- Mg$_{4}$PBr$_{5}$ [P$\bar{6}$2m, #189]: GGA-PBE static dielectric constant 12
- Mn$_{5}$FeSn$_{2}$ [Amm2, #38]: r²SCAN volume 16 Å³ per atom
- IrPdGe [P4/nmm, #129]: r²SCAN volume 16 Å³ per atom
- matlockite-type BaFI [P4/nmm, #129]: PET-OMat-S+D3(BJ) (machine-learned potential) volume 29 Å³ per atom; vs observed: volume = 28.74 Å³/atom (diffraction)
- MgHg2N2 [P-3m1]: PET-OMat-S (machine-learned potential) volume 15 Å³ per atom
- Al2TaNbO8 [Immm]: GGA-PBEsol volume 10 Å³ per atom
- Zr10SiAsSb6 [P-31m], +2% uniaxial strain along [0001]: LDA volume 20 Å³ per atom
- Li$_{2}$AgAuPd$_{2}$O$_{4}$ [Pmm2, #25], +2% equibiaxial strain in (100), other strain components zero: PET-OMat-S (machine-learned potential) energy relative to the unstrained cell 4.748 meV/atom, mean in-plane stress, positive in tension 2.829 GPa